Simulation summary

Within SevenNet-l3i5 (machine-learned potential), CaRb2Cl2Br2 in I4/mmm, #139 (remark: without LO-TO splitting) is found to have an ω_max(Γ) of 254 cm⁻¹.
NaZnP in P-6m2 was studied in PBEsol (remark: without LO-TO splitting), where its ω_max(Γ) equals 351 cm⁻¹.
Within EAM (force field), Ni5Co2Pt4 in Cm (remark: without LO-TO splitting) is found to have an ω_max(Γ) of 268 cm⁻¹.
Within SOGGA11, yttrium titanium tantalate (YTiTaO6) in P-31c, #163 (remark: without LO-TO splitting) is found to have an ω_max(Γ) of 738 cm⁻¹.
BiBa3As4 in Immm, #71 was studied in HISS (remark: without LO-TO splitting), where its ω_max(Γ) equals 255 cm⁻¹.
AuFr4Br3 in Cmmm, #65 was studied in PBEsol (remark: without LO-TO splitting), where its ω_max(Γ) equals 80 cm⁻¹.
Within MACE-MPA-0 (machine-learned potential), NiPdBa2Sb2 in P-6m2, #187 (remark: without LO-TO splitting) is found to have an ω_max(Γ) of 169 cm⁻¹.
Pd6AlPb in Amm2 was studied in PET-OMat-S (machine-learned potential) (remark: without LO-TO splitting), where its ω_max(Γ) equals 217 cm⁻¹.
Within PET-OMat-S (machine-learned potential), PbMgSSe in R3m, #160 (remark: without LO-TO splitting) is found to have an ω_max(Γ) of 226 cm⁻¹.
Within PBEsol, LaPdSi2 in Cmcm (remark: without LO-TO splitting) is found to have an ω_max(Γ) of 358 cm⁻¹.
Within HSE06, In2Ag2Y in I4/mmm, #139 (remark: without LO-TO splitting) is found to have an ω_max(Γ) of 197 cm⁻¹.
Cu2TlCsBr4 in I222, #23 was studied in PET-MAD-S 1.6+D3(BJ) (machine-learned potential) (remark: without LO-TO splitting), where its ω_max(Γ) equals 309 cm⁻¹.
Within PET-OMat-S (machine-learned potential), RuTiSr2O6 in Fm-3m, #225 (remark: without LO-TO splitting) is found to have an ω_max(Γ) of 778 cm⁻¹.
HfCaN2O8 in P-3, #147 was studied in MACE-MPA-0 (machine-learned potential) (remark: without LO-TO splitting), where its ω_max(Γ) equals 975 cm⁻¹.
Within PET-MAD-S 1.6 (machine-learned potential), Sn3InPt4La2 in P-4m2, #115 (remark: without LO-TO splitting) is found to have an ω_max(Γ) of 192 cm⁻¹.
calcium carbide (CaC2) in I4/mmm, #139 (under an applied pressure of 4 GPa) was studied in PBEsol (remark: without LO-TO splitting), where its ω_max(Γ) equals 1873 cm⁻¹. In experiments on CaC2 (I4/mmm) at ambient pressure, the highest zone-centre phonon is 1860 cm⁻¹ (powder).
Within HSE06, CaYAu2Sn2 in P-3m1 (remark: without LO-TO splitting) is found to have an ω_max(Γ) of 193 cm⁻¹.
Hg2MgTe3 in Cmc21, #36 was studied in PET-MAD-S 1.6+D3(BJ) (machine-learned potential) (remark: without LO-TO splitting), where its ω_max(Γ) equals 261 cm⁻¹.
Within SevenNet-l3i5 (machine-learned potential), NbBi2CaO6 in R3, #146 (remark: without LO-TO splitting) is found to have an ω_max(Γ) of 564 cm⁻¹.
C5H3ClN2O2 in P1, #1 (under an applied pressure of 8 GPa) was studied in MACE-MPA-0+D3(BJ) (machine-learned potential) (remark: without LO-TO splitting), where its ω_max(Γ) equals 3251 cm⁻¹.
Sc5SbBi4 in I4/m was studied in MACE-MPA-0 (machine-learned potential) (remark: without LO-TO splitting), where its ω_max(Γ) equals 190 cm⁻¹.
Within r2SCAN, BaZnBiH in P3m1 (remark: without LO-TO splitting) is found to have an ω_max(Γ) of 1261 cm⁻¹.
Within MACE-MPA-0 (machine-learned potential), FeMn5 in Amm2, #38 (remark: without LO-TO splitting) is found to have an ω_max(Γ) of 240 cm⁻¹.
Within SevenNet-0 (machine-learned potential), Ni3Co3Pd in R3m, #160 (remark: without LO-TO splitting) is found to have an ω_max(Γ) of 289 cm⁻¹.
Within SevenNet-l3i5+D3(BJ) (machine-learned potential), Ca4Ga6O12S in I-43m (remark: without LO-TO splitting) is found to have an ω_max(Γ) of 729 cm⁻¹.
VNbNa2S4 in P-6m2, #187 was studied in SevenNet-l3i5 (machine-learned potential) (remark: without LO-TO splitting), where its ω_max(Γ) equals 374 cm⁻¹.
B4NAsSb2 in Amm2, #38 was studied in MACE-MPA-0 (machine-learned potential) (remark: without LO-TO splitting), where its ω_max(Γ) equals 638 cm⁻¹.
Zn4CuAu in C2/m, #12 was studied in PET-OMAD-S (machine-learned potential) (remark: without LO-TO splitting), where its ω_max(Γ) equals 200 cm⁻¹.
FeRh4CuGa2 in P4/mmm was studied in PET-OMat-S (machine-learned potential) (remark: without LO-TO splitting), where its ω_max(Γ) equals 249 cm⁻¹.
Cu2Pb3SSe4 in R3m, #160 was studied in PET-OMat-S (machine-learned potential) (remark: without LO-TO splitting), where its ω_max(Γ) equals 197 cm⁻¹.
Within SevenNet-0 (machine-learned potential), ordered Dy2Sn0.5Si0.5S in I-4m2, #119 (remark: without LO-TO splitting) is found to have an ω_max(Γ) of 269 cm⁻¹.
Within MACE-MPA-0 (machine-learned potential), ordered AlAs0.875Sb0.125 in I-42m, #121 (remark: without LO-TO splitting) is found to have an ω_max(Γ) of 348 cm⁻¹.